{"compound": "gamma′-tetrairon mononitride", "space_group": "Pm-3m", "method": "MS-B86bl", "volume [Å³/atom]": 10.9, "measured": "Fe4N (P-43m): volume 10.89 Å³/atom (diffraction)"}
{"compound": "InGa2", "space_group": "C2/m", "method": "GGA-PBEsol", "volume [Å³/atom]": 20.4}
{"compound": "GaSiP", "space_group": "R3m", "method": "GGA-PBEsol", "volume [Å³/atom]": 20.1}
{"compound": "LiPdAl2", "space_group": "Fm-3m", "method": "HSE", "volume [Å³/atom]": 13.9, "measured": "volume 13.81 Å³/atom (diffraction)"}
{"compound": "HfIn2Tl", "space_group": "I-4m2", "method": "optB88-vdW", "volume [Å³/atom]": 23.2}
{"compound": "InGaAl2O6", "space_group": "R-3", "system": "under uniaxial strain of +0.5% in the [0001] direction", "method": "r²SCAN", "volume [Å³/atom]": 10.5}
{"compound": "BaCaZn", "space_group": "I4mm", "method": "GGA-PBEsol", "volume [Å³/atom]": 33.9}
{"compound": "Rh2CuGe", "space_group": "P4/mmm", "method": "GGA-PBEsol", "volume [Å³/atom]": 13.0}
{"compound": "Cs4Au2PAs", "space_group": "Amm2", "method": "PET-MAD-S 1.6 (machine-learned potential)", "volume [Å³/atom]": 36.2}
{"compound": "Cu3ScAl2O6", "space_group": "C2/m", "method": "r²SCAN", "volume [Å³/atom]": 10.8}
{"compound": "yttrium selenide fluoride", "space_group": "Pnma", "method": "HISS", "volume [Å³/atom]": 21.9, "measured": "volume 21.28 Å³/atom (diffraction)"}
{"compound": "CsRb3As4H4", "space_group": "P1", "method": "r2SCAN+D4", "volume [Å³/atom]": 26.5}
{"compound": "AuGeAs2", "space_group": "C2/m", "method": "MACE-MPA-0 (machine-learned potential)", "volume [Å³/atom]": 21.0}
{"compound": "Sr2RuGa", "space_group": "R3m", "method": "r2SCAN+SOC", "volume [Å³/atom]": 33.0}
{"compound": "V8Pd", "space_group": "I4/mmm", "system": "at 1.5 gigapascals", "method": "MEAM (force field)", "volume [Å³/atom]": 13.9}
{"compound": "half-Heusler ZrIrAs", "method": "HSE12s", "volume [Å³/atom]": 18.7}
{"compound": "Sc3AlN4", "space_group": "C2/m", "method": "TM", "volume [Å³/atom]": 10.7}
{"compound": "Pd2PtIn3", "space_group": "P-3m1", "method": "r²SCAN", "volume [Å³/atom]": 17.6}
{"compound": "Cu4GaAl3", "space_group": "P4/mmm", "method": "r²SCAN", "volume [Å³/atom]": 13.2}
{"compound": "ZrWSi", "space_group": "Fmmm", "method": "r2SCAN+SOC", "volume [Å³/atom]": 16.3}
{"compound": "D022 TaNi3", "space_group": "I4/mmm", "method": "r2SCAN+rVV10", "volume [Å³/atom]": 11.9, "measured": "volume 12.26 Å³/atom (diffraction)"}
{"compound": "wurtzite SiGe", "system": "at 4 gigapascals", "method": "MS0", "volume [Å³/atom]": 20.2}
{"compound": "Mg3HgTe4", "space_group": "P-43m", "system": "at 6 gigapascals", "method": "GGA-PBEsol", "volume [Å³/atom]": 29.8}
{"compound": "LaCoP", "space_group": "I41md", "method": "DFT-LDA", "volume [Å³/atom]": 18.0}